We ran DFT (PBEsol) on BeHg3Te4 [P-43m] and found that its bulk modulus B0 is 46 GPa.

When a (11-20)-oriented surface of PdAl4Si [R-3m] (8.5 Å thin film) is calculated with vdW-DF-cx, the vacuum work function is 4.52 eV.

When a sheet of Hf3TiS2Se6 [C2] (2 layers) is calculated with TASK, the E_vac − E_VBM is 5.97 eV.

When Au substituting for Pd in YScPd [Pnma] (1 in 8) is calculated with r2SCAN meta-GGA, the substitutional energy is -0.21 eV.

We ran DFT (PBEsol) on Re_Li in Li2O [Fm-3m] (1 in every 32 substituted) and found that its substitutional energy is 8.72 eV.

When PdRh3Ni4As2P2 [I4mm] is calculated with r2SCAN meta-GGA, the bulk modulus B0 is 206 GPa.

When Rh_i (q = 0) in CdRhF6 [R-3] (32-atom simulation cell) is calculated with DFT-LDA, the total magnetic moment per cell is 0.999 Bohr magnetons and the maximum local spin moment is 0.490 Bohr magnetons.

When Y2PtZn3 [Pmm2] is calculated with r2SCAN meta-GGA, the cell parameter a is 3.570 Å, the unit-cell edge length b is 4.395 Å and the lattice constant c is 7.628 Å.

When Au_Ni in Pd2Ni2GeSi [P4mm] (1 in every 8 substituted) is calculated with DFT-LDA, the electronic density of states near the Fermi level (within about 0.4 eV) is 0.308 states/eV per atom.

We ran DD-PBE0 on H_O (3-fold site) in M-YTaO4 (1 in every 16 substituted) and found that its theoretical width of the largest electronic gap close to EF is 3.879 eV, its theoretical energy gap between occupied and unoccupied states is 2.300 eV and its total magnetic moment per cell is 1 Bohr magnetons. Measurements on undoped YTaO4 (C2/c) find an optical gap of 5.0 eV (single crystal, absorption edge from Tauc plots of polarized transmittance).

When V_O (q = 0) in Zr6NO [R-3] (32-atom simulation cell) is calculated with r²SCAN+rVV10, the electronic density of states near the Fermi level (within about 0.4 eV) is 0.666 states/eV per atom.

When a (100)-oriented surface of Cu5Ge [Cmmm] (7.3 Å thin film) is calculated with r²SCAN-L, the theoretical bandgap energy is 0.00 eV.

When Ag2AuVSe4 [P-42m] is calculated with SevenNet-l3i5 (machine-learned potential) (remark: doubtful: the cell and its end members may not have kept one structure), the alloy formation enthalpy from the P-43m parent compounds Au3VSe4 and Ag3VSe4 is -3.569 meV per atom.

We ran DFT (PBEsol) on RbAgS3 [C2/c] and found that its enthalpy of formation is -0.43 eV atom⁻¹.

When Li substituting for Cu (4-fold site) in Y2Cu2O5 [Pnma] (1 in 8) is calculated with HISS (remark: doubtful: a hybrid seldom loses a moment, so this one has probably kept a false state from its start), the theoretical width of the largest electronic gap close to EF is 1.997 eV, the theoretical energy gap between occupied and unoccupied states is 1.997 eV, the total magnetic moment per cell is 0.000 Bohr magnetons and the maximum local spin moment is 0.736 Bohr magnetons.

When a (0001) film of Fe2Co3 (~10 Å slab cut parallel to {111} of the cubic parent structure, with Mn occupying the outermost Fe sites) is calculated with r2SCAN meta-GGA, the theoretical bandgap energy is 0.00 eV.